Simulation summary

Task: estimate the DFT-r2SCAN result for Pb2GeSn [Pmm2] (at 3 GPa).
Answer: lattice constant a 4.471 Å, lattice constant b 4.514 Å, lattice constant c 13.07 Å, density 7.628 g/cm³, mean distance to the nearest neighbour 2.725 Å and shortest distance from Sn to its first shell of neighbours 2.663 Å

Task: estimate the rVV10 result for CuBrCl [P2/m].
Answer: lattice constant a 6.784 Å, lattice constant b 3.436 Å, lattice constant c 6.848 Å, density 4.183 g/cm³, mean distance to the nearest neighbour 2.382 Å and mean distance from Cu to its 4 nearest neighbours 2.382 Å

Task: estimate the DFT-r2SCAN result for Bi2SnIn2 [C2/m] (+1% equibiaxial strain in (100)).
Answer: lattice constant a 9.073 Å, lattice constant b 5.995 Å, lattice constant c 11.67 Å, density 8.504 g/cm³, mean distance to the nearest neighbour 3.188 Å and shortest distance from Sn to its first shell of neighbours 3.112 Å

Q: What does DFT-r2SCAN give for ordered Zn0.5Hg0.5Se [Cm]?
A: The lattice constant a is 15.46 Å, the lattice constant b is 4.159 Å, the lattice constant c is 7.269 Å, the density is 6.781 g/cm³, the mean distance to the nearest neighbour is 2.512 Å and the β of the conventional cell is 117.4 °.

Q: What does DFT-HSE06 give for ordered AlP0.2As0.2Sb0.6 [Imm2] (under 1 GPa pressure)?
A: The lattice constant a is 4.178 Å, the lattice constant b is 4.180 Å, the lattice constant c is 29.40 Å, the density is 3.921 g/cm³ and the mean distance to the nearest neighbour is 2.538 Å.

Task: estimate the DFT-r2SCAN result for L12 Pd3Cr [Pm-3m].
Answer: lattice constant a 3.894 Å, density 10.44 g/cm³ and mean distance to the nearest neighbour 2.753 Å

Task: estimate the DFT-r2SCAN result for InAg2 [Cmcm] (+0.75% equibiaxial strain in (001)).
Answer: lattice constant a 9.077 Å, lattice constant b 5.278 Å, lattice constant c 4.779 Å, density 9.589 g/cm³, mean distance to the nearest neighbour 2.921 Å and shortest distance from In to its first shell of neighbours 2.948 Å

Task: estimate the DFT-r2SCAN result for PtPdIr8 [P4/m].
Answer: lattice constant a 6.100 Å, lattice constant c 3.858 Å, density 21.28 g/cm³ and mean distance to the nearest neighbour 2.690 Å

Task: estimate the DFT-r2SCAN result for PtV3Hf2 [R-3m] (ε_[0001] = +1.5%, uniaxial).
Answer: lattice constant a 5.055 Å, lattice constant c 13.29 Å, density 11.94 g/cm³, mean distance to the nearest neighbour 2.696 Å, shortest distance from Hf to its first shell of neighbours 2.970 Å and longest distance from Hf to its first shell of neighbours 3.326 Å

Task: estimate the DFT-HSE06 result for Al2AgNaS4 [I-4] (-2% equibiaxial strain in (001)).
Answer: lattice constant a 5.832 Å, lattice constant c 10.31 Å, density 2.964 g/cm³, mean distance to the nearest neighbour 2.349 Å, shortest distance from Na to its first shell of neighbours 2.673 Å and longest distance from Na to its first shell of neighbours 2.673 Å

Task: estimate the DFT-r2SCAN result for ordered CdS0.75Te0.25 [Cm].
Answer: lattice constant a 15.78 Å, lattice constant b 4.288 Å, lattice constant c 7.387 Å, density 5.058 g/cm³, mean distance to the nearest neighbour 2.585 Å and β of the conventional cell 117.8 °

Q: What does DFT-PBEsol give for CdZn2Ti3 [Cmmm]?
A: The lattice constant a is 4.002 Å, the lattice constant b is 11.95 Å, the lattice constant c is 3.984 Å, the density is 6.739 g/cm³, the mean distance to the nearest neighbour is 2.775 Å and the mean distance from Cd to its 12 nearest neighbours is 2.843 Å.

Task: estimate the DFT-r2SCAN result for LiTaO2 [P63/mmc].
Answer: lattice constant a 2.891 Å, lattice constant c 10.48 Å, density 9.628 g/cm³ and mean distance to the nearest neighbour 2.114 Å

When PdSi (Pnma) is measured, a = 5.599, b = 3.381, c = 6.133 Å (diffraction, on the paper's own axes). When unstrained PdSi (Pnma) is measured, the density is 7.69 g/cm³.
Task: estimate the DFT-r2SCAN result for MnP-type palladium monosilicide [Pnma] (-2.4% equibiaxial strain in (100)).
Answer: lattice constant a 5.723 Å, lattice constant b 3.371 Å, lattice constant c 5.992 Å, density 7.728 g/cm³, mean distance to the nearest neighbour 2.436 Å and shortest distance from Si to its first shell of neighbours 2.436 Å

Measurements on Na2S (cubic, Fm-3m) find a density of 1.856 g/cm³ (287 K).
Q: What does DFT-HSE06 give for sodium sulfide [P4_2/mnm]?
A: The lattice constant a is 6.117 Å, the lattice constant c is 4.389 Å, the density is 1.578 g/cm³ and the mean distance to the nearest neighbour is 2.699 Å.

Experimentally, Cu2GeS3 (cubic, F-43m) has a density of 4.36 g/cm³ (X-ray density, X-ray diffraction).
Task: estimate the DFT-r2SCAN result for copper germanium sulfide [Cmc2_1].
Answer: lattice constant a 11.09 Å, lattice constant b 6.437 Å, lattice constant c 6.149 Å, density 4.477 g/cm³, mean distance to the nearest neighbour 2.244 Å and shortest distance from Cu to another atom 2.278 Å

Experimentally, K2S (Fm-3m) has a = 7.391 Å (antifluorite) and a density of 1.81 g/cm³ (cubic, 298 K).
Q: What does DFT-r2SCAN give for antifluorite potassium sulfide?
A: The lattice constant a is 7.408 Å, the density is 1.801 g/cm³ and the mean distance to the nearest neighbour is 3.208 Å.

Task: estimate the DFT-r2SCAN result for HfPt2Ga [P63/mmc] (+0.75% biaxial strain in the (11-20) plane).
Answer: lattice constant a 4.288 Å, lattice constant c 8.671 Å, density 15.47 g/cm³, mean distance to the nearest neighbour 2.640 Å, shortest distance from Hf to its first shell of neighbours 2.831 Å and longest distance from Hf to its first shell of neighbours 3.306 Å

Task: estimate the DFT-r2SCAN result for RuNi3Nb8 [C2/m] (-2% equibiaxial strain in (001)).
Answer: lattice constant a 8.302 Å, lattice constant b 7.131 Å, lattice constant c 6.613 Å, density 9.127 g/cm³, mean distance to the nearest neighbour 2.621 Å and shortest distance from Ni to its first shell of neighbours 2.620 Å

Task: estimate the DFT-PBEsol result for ordered Sc0.75Al0.25N [R-3m] (+1% equibiaxial strain in (0001)).
Answer: lattice constant a 3.128 Å, lattice constant c 30.04 Å, density 4.265 g/cm³, mean distance to the nearest neighbour 2.186 Å, shortest distance from Sc to its first shell of neighbours 2.219 Å and longest distance from Sc to its first shell of neighbours 2.224 Å

Experimentally, unstrained CuInS2 (chalcopyrite, I-42d) has a density of 4.75 g/cm³. Experimentally, unstrained CuInS2 (P-4m2) has a = 3.932, c = 5.498 Å (single crystal, single-crystal X-ray diffraction).
Task: estimate the DFT-HSE06 result for CuAu-ordered copper indium sulfide (-0.5% equibiaxial strain in (001)).
Answer: lattice constant a 3.929 Å, lattice constant c 5.559 Å, density 4.693 g/cm³, mean distance to the nearest neighbour 2.374 Å, shortest distance from Cu to its first shell of neighbours 2.340 Å and longest distance from Cu to its first shell of neighbours 2.340 Å

Task: estimate the DFT-HSE06 result for MgCd2Hg2Se5 [I-4m2] (-2.4% uniaxial strain along [110]).
Answer: lattice constant a 4.302 Å, lattice constant c 30.83 Å, density 6.087 g/cm³, mean distance to the nearest neighbour 2.638 Å, shortest distance from Se to its first shell of neighbours 2.585 Å and longest distance from Se to its first shell of neighbours 2.668 Å

Task: estimate the DFT-r2SCAN result for Mo4W3Nb2 [P-3m1].
Answer: lattice constant a 4.492 Å, lattice constant c 8.329 Å, density 12.79 g/cm³ and mean distance to the nearest neighbour 2.735 Å

Task: estimate the DFT-r2SCAN result for In2Bi2S5O [P1] (-2.25% equibiaxial strain in (010)).
Answer: lattice constant a 6.321 Å, lattice constant b 6.791 Å, lattice constant c 6.708 Å, density 5.945 g/cm³, mean distance to the nearest neighbour 2.374 Å and shortest distance from O to its first shell of neighbours 2.116 Å